Computed values

high tridymite (silicon dioxide), -3% uniaxial strain along [1-100], other dimensions held
functional: DFT-PBEsol
energy relative to the unstrained cell: 11.07 meV/atom
uniaxial stress, positive in tension: -6.985 GPa

Sb6TeSe5 [P3m1]
functional: TPSS
remark: doubtful: the gap is so narrow that the bands may be crossed or inverted
computed band gap: 0.10 eV

KLaSiS4 [P21/m, monoclinic], +2.4% biaxial strain in the (001) plane, other dimensions held
functional: DFT-PBEsol
computed smallest direct gap: 2.735 eV

Mg2CdPb [Pmm2, orthorhombic], -1% biaxial strain in the (100) plane
functional: DFT-PBE
longest distance from Cd to its first shell of neighbours: 3.422 Å
strain normal to the (100) plane: 0.840 %

wurtzite SiGe [P63mc, hexagonal], -0.75% uniaxial strain along [1-100]
functional: Tersoff (force field)
energy relative to the unstrained cell: 0.548 meV/atom
uniaxial stress, positive in tension: -1.099 GPa

InGaSe2 [R3m, rhombohedral]
functional: PBEsol+D3
volume: 25.5 Å³/atom

magnesium metastannate [R32, rhombohedral], +1.2% uniaxial strain along [11-20]
functional: DFT (LDA)
volume: 11.1 Å³/atom

MgCo6P4 [P-6m2, hexagonal]
functional: DFT-PBEsol
volume: 11.0 Å³/atom
experimental value: volume 11.62 Å³/atom (diffraction)

BaSrRuTiO6 [P4/nmm]
functional: DFT-PBE
net moment: 0.10 μB/atom

PbSnPAs [R3m, rhombohedral], on the lattice of PbSnPSb
functional: PBE+D3(BJ)
mean distance to the nearest neighbour: 2.635 Å
mean distance from the As site to its 3 nearest neighbours: 2.737 Å

K2BiSbS4 [C2/m, monoclinic], on the lattice of Tl2BiSbS4
functional: DFT-PBEsol
computed band gap: 0.95 eV

platinum
functional: DFT-PBEsol
bulk modulus: 289 GPa
experimental value: bulk modulus 278 GPa

BiGaO3 [R3c, rhombohedral], -0.75% biaxial strain in the (0001) plane
functional: DFT-PBEsol
hole mass (harmonic mean over directions): 1.532 m_e
energy relative to the unstrained cell: 1.667 meV/atom
mean in-plane stress, positive in tension: -2.652 GPa

NbSnSe4, nanosheet, on the lattice of VSnSe4
functional: DFT-PBE
work function: 5.13 eV

vacancy-ordered double perovskite Cs2SnCl6 [Fm-3m], +2.4% biaxial strain in the (001) plane, other dimensions held
functional: r2SCANh
computed smallest direct gap: 4.011 eV
experimental value: unstrained Cs2SnCl6 (vacancy-ordered double perovskite, Fm-3m): band gap 3.9 eV

HfSnS2Se2 [P3m1, trigonal], -3% biaxial strain in the (0001) plane
functional: DFT-PBEsol
hole mass (harmonic mean over directions): 0.364 m_e

Mg2Zn2S3Se [P3m1, trigonal], on the lattice of Cd2Zn2S3Se
functional: DFT-PBEsol
shear modulus (Hill average): 23.52 GPa
Young's modulus (Hill average): 61.24 GPa
elastic constant C11: 86.52 GPa
elastic constant C12: 38.06 GPa
elastic constant C13: 29.08 GPa

HfZr2O6 [P-3m1, trigonal]
functional: DFT (LDA)
computed smallest direct gap: 3.618 eV

Cd5S4Se [Immm, orthorhombic]
functional: DFT (LDA)
volume: 20.0 Å³/atom

Pt5TlAs [P4/mmm]
functional: DFT-PBE
volume: 17.2 Å³/atom

MnMgSSe, nanosheet, on the lattice of MnFeSSe
functional: hybrid DFT (HSE06)
net moment: 1.25 μB/atom

Sr2ZrRuO6 [I4/m], +4.5% biaxial strain in the (001) plane
functional: DFT (r2SCAN)
volume: 13.9 Å³/atom

Pb2BiTaO6 [Pmm2, orthorhombic]
functional: DFT-PBE
mean electron mass: 0.56 m_e

SnGeSeTe [R3m]
functional: HSE06@PBE
computed smallest direct gap: 0.493 eV

tetragonal zirconium oxysulfide, +2% biaxial strain in the (001) plane, other dimensions held
functional: DFT (LDA)
remark: without LO-TO splitting
top optical phonon: 546 cm-1

RbZn2BO3H2 [R32]
functional: SevenNet-0 (machine-learned potential)
remark: doubtful: it relaxed to a cell whose proportions differ from the given one's by over 8%; without LO-TO splitting
top optical phonon: 1528 cm-1

hafnium tetrachloride [P2/c, monoclinic], -2% uniaxial strain along [001]
functional: PBE+D3(BJ)
remark: doubtful
hole mass (harmonic mean over directions): 1.732 m_e

TiPdSi2 [Pmmm, orthorhombic]
functional: DFT-PBEsol
density of states within about 0.2 eV of the Fermi level: 0.473 states/eV per atom
mean Fermi velocity: 4.530 10⁵ m/s
shear modulus (Hill average): 30.35 GPa
Young's modulus (Hill average): 85.76 GPa
Poisson's ratio (Hill average): 0.413
longitudinal speed of sound in a polycrystal: 5.686 km/s

SnGe5N8 [F-43m, cubic], +1.6% uniaxial strain along [001], other dimensions held
functional: DFT-PBE
mean distance to the nearest neighbour: 1.994 Å
shortest distance from Sn to its first shell of neighbours: 2.051 Å
longest distance from Sn to its first shell of neighbours: 2.051 Å

indium monosulfide [C2/m, monoclinic]
functional: HSE06@PBE
computed band gap: 1.39 eV
experimental value: InS (Pnnm): band gap 1.9 eV (single crystal, 300 K, optical measurements)

AuInSn3 [Cc, monoclinic], +1% biaxial strain in the (100) plane, other dimensions held
functional: DFT-PBE
density of states within about 0.2 eV of the Fermi level: 0.440 states/eV per atom
mean in-plane stress, positive in tension: 0.971 GPa

Sn3C2Ge [P3m1, trigonal]
functional: DFT-PBE
density: 6.134 g/cm³
mean distance to the nearest neighbour: 2.288 Å
lattice constant a: 3.815 Å
lattice constant c: 9.724 Å
mean distance from the Sn site to its first shell of neighbours: 2.280 Å